Calculated properties

With TASK, we obtain for Al2GaBAs4 in No. 160 an electron band mass of 0.12 m_e.

With SevenNet-0 (machine-learned potential), we obtain for Pt4Pd3In in I4/mmm a stiffness matrix element C44 of 65.43 GPa, a ν_H of 0.387, an aggregate compressional wave velocity V_P of 4.053 km s⁻¹, a polycrystalline transverse sound velocity of 1.740 km s⁻¹ and an elastic-constant Debye temperature T_D of 231.7 K.

With r²SCAN, we obtain for TaKAs2 in No. 122 a lowest Γ-point phonon frequency excluding acoustic modes (imaginary reported as negative) of 23.77 1/cm.

Calculations on SrCoGa in P4/nmm with r²SCAN yield a formation enthalpy of -0.17 eV per atom.

Calculations on LaCoPoO6 in P312 with r²SCAN yield a mean atomic volume of 13.6 Å³ per atom.

With BEEF-vdW, we obtain for VTiS4 in No. 10 (remark: doubtful: it relaxed to a cell whose proportions differ from the given one's by over 8%) a formation enthalpy of -1.10 eV per atom.

With PET-OMAD-S (machine-learned potential), we obtain for ScAlN2 in R3m (+1% biaxial strain in the (0001) plane) an E_strain of 2.453 meV per atom and a ⟨σ_∥⟩ (tension positive) of 3.104 GPa.

With TASK, we obtain for WReSSe3 in Pmn21 a mean density of states in a window of roughly ±0.4 eV centred on E_F of 0.357 states/eV per atom.

Calculations on CuNa2As in No. 63 with HSE06 yield a formation enthalpy of -0.46 eV per atom.

With r²SCAN, we obtain for SnAlPt in No. 216 a mean atomic volume of 19.5 Å³ per atom.

With PBEsol+DMFT, we obtain for MoTiN2 in No. 174 a largest screened d-shell local moment in the paramagnetic phase of 0.080 Bohr magnetons, a largest instantaneous d-electron local moment of 1.738 Bohr magnetons and a mass enhancement m*/m of 1.118.

Calculations on Bi5Ga4In in No. 119 (same cell size and shape as InGa4Sb5) with r²SCAN (remark: without LO-TO splitting) yield a highest Γ-point phonon frequency of 214 1/cm.

Calculations on ZrGeO4 in No. 65 ((010)-plane biaxial strain: -0.75%) with TPSS yield a theoretical smallest direct gap of 1.518 eV.

With B3LYP, we obtain for Al2In3P2As3 in No. 160 ((0001)-plane biaxial strain: -0.5%) a mean atomic volume of 25.9 Å³ per atom.

With rVV10, we obtain for LiScNiGe in F-43m a mean atomic volume of 14.1 Å³ per atom.

With PBEsol, we obtain for Hf2S in No. 194 ((0001)-plane biaxial strain: -1.5%) an E_strain of 6.393 meV per atom and a ⟨σ_∥⟩ (tension positive) of -3.482 GPa.

Calculations on PdSrO3 in No. 12 with vdW-DF yield a lowest Γ-point phonon frequency excluding acoustic modes (imaginary reported as negative) of 65.94 1/cm.

Calculations on Sn2Rh4VNb in No. 65 with HSE06 (remark: not the ground state) yield a B_0 of 210 GPa.

Calculations on Ga2SiSe in No. 122 with HSE06 yield a theoretical energy gap of 1.75 eV.

Calculations on ZrBaF6 in No. 225 (same cell size and shape as SrZrF6) with HSE06 yield a theoretical energy gap of 9.32 eV.

Calculations on SrRhGe3 in I4mm (at 10 GPa) with PBEsol (remark: without LO-TO splitting) yield a highest Γ-point phonon frequency of 288 1/cm.

With PBEsol, we obtain for γ′-Co4N (remark: without LO-TO splitting) a highest Γ-point phonon frequency of 648 1/cm.

With PBEsol, we obtain for ThBaF6 in No. 225 a mean atomic volume of 27.6 Å³ per atom.

Calculations on CaF2 in Fm-3m (+2% uniaxial strain along [110], other dimensions held) with HSE06 yield a theoretical smallest direct gap of 9.541 eV. In the lab, unstrained CaF2 (Fm-3m) shows a smallest direct gap of 12.1 eV (far-UV reflectance).

Calculations on InKFr2H2F4 in No. 139 with HSE06 (remark: without LO-TO splitting) yield a highest Γ-point phonon frequency of 1664 1/cm.

Calculations on Zr2SnSe3Te3 in No. 8 with LDA (remark: doubtful: it includes the strain energy of another functional's geometry) yield a formation enthalpy of -0.78 eV per atom.

Calculations on PdSr2H4 in No. 139 with RPA@r²SCAN yield a formation enthalpy of -0.60 eV per atom.

With r²SCAN, we obtain for SnGe in No. 187 (-3% [0001] uniaxial strain) an a-axis length of 4.336 Å, a length of lattice vector c of 6.923 Å, a D_calc of 5.638 g/cm^3, a mean nearest-neighbor separation of 2.544 Å, a shortest center-to-vertex distance in the Sn coordination polyhedron of 2.641 Å and a largest Sn–ligand distance in the first coordination shell of 2.793 Å.

With PET-OMat-S (machine-learned potential), we obtain for Mo2Ru3Cu2Rh in Amm2 a B_0 of 243 GPa.

Calculations on MoSi2C3 in No. 186 with HSE12+SOC yield a mean density of states in a window of roughly ±0.4 eV centred on E_F of 0.170 states/eV per atom.

With r²SCAN+D3(BJ), we obtain for LaAlSeS in Pm a mean atomic volume of 23.4 Å³ per atom.

With PET-OMAD-S (machine-learned potential), we obtain for Ti6N in No. 162 a mean atomic volume of 14.9 Å³ per atom.